Simulation summary

| Formula | Symmetry | System | Method | Computed bandgap energy [eV] | expt. |
|---|---|---|---|---|---|
| zinc-blende indium arsenide | F-43m, no. 216 | - | r²SCAN0 | 1.62 | band gap 0.36 eV (zincblende, 298 K) |
| Ca3CdO4 | P4/mmm | (110) surface, 11.9 Å film | DFT (PBE) | 2.02 | - |
| hexagonal CoZn | P6/mmm, no. 191 | (10-10) slab, 7.1 Å film | revPBE | 0.00 | - |
| Al2PAs | R3m | (11-20) surface, 5.9 Å film | PBE0@PBE | 1.60 | - |
| β-LiAsSe2 | - | (010) slab, 8.1 Å film | HSE06+D3(BJ) | 1.29 | bulk LiAsSe2 (Cc): band gap 1.11 eV (powder) |
| rhombohedral BiAlO3 | R3c, no. 161 | (11-20) slab, 10.8 Å film | DFT (PBE) | 2.39 | - |
| monoclinic In4AlGaAs6 | Cm, no. 8 | (010) slab, 18.9 Å film | DFT (PBE) | 0.63 | - |
| Ru2Ir | P-3m1 | (0001) surface, 6.6 Å film | PW91 | 0.00 | - |
| orthorhombic Ga3Al2As4Sb | Imm2, no. 44 | (010) slab, 4.1 Å film | DFT (PBEsol) | 1.22 | - |
| tetragonal BaCdSbF | P4/nmm, no. 129 | (100) slab, 7.0 Å film | HSE06@PBE | 0.93 | - |
| Fe3Al | - | (110) film, about 8 Å thick, with Ru for the outermost Fe | DFT (PBE) | 0.00 | - |
| Cs2Rb | Fmmm | (010) surface, 15.1 Å film | DFT (PBE) | 0.00 | - |
| HfZrTi2O8 | P-4m2 | - | DFT (PBE) | 2.37 | - |
| zinc-blende MgSe | F-43m | - | HSE06@PBE | 3.56 | band gap 4.05 eV (zinc blende, 300 K) |
| HgSnCO | R3m | (11-20) surface, 14.5 Å film | WC | 0.24 | - |
| hexagonal ordered TiSe0.5S0.5 | P-6m2, no. 187 | - | r2SCAN meta-GGA | 0.00 | - |
| monoclinic Sb2S3 (antimony trisulfide) | C2/m, no. 12 | - | r²SCAN+rVV10 | 1.02 | Sb2S3 (orthorhombic): band gap 1.7 eV (0 K, approximate) |
| MnFe2Ni3 | P2/m | - | DFT-LDA | 0.00 | - |
| zinc-blende Si0.5Ge0.5 | - | - | DFT (PBE) | 0.62 | Si0.5Ge0.5 (alloy, amorphous): optical gap 1.43 eV (film, hydrogenated a-Si,Ge:H, about 50 at.% Ge, magnetron sputtered, Tauc plot) |
| Ge3N4 | I-43d | - | HSE06@PBE | 2.98 | - |
| Sn3S2Se4 | - | nanosheet | HSE06 hybrid DFT | 1.68 | - |
| InN | F-43m | (110) surface, 5.3 Å film | DFT (PBE) | 0.63 | bulk InN (zincblende, F-43m): band gap 0.61 eV (direct) |
| bcc indium | - | (001) slab, 11.2 Å film | DFT (PBE) | 0.00 | bulk In (phase not stated): band gap 0 eV (a metal, no gap) |
| calcite-type titanium borate | - | - | DFT (PBE) | 0.00 | - |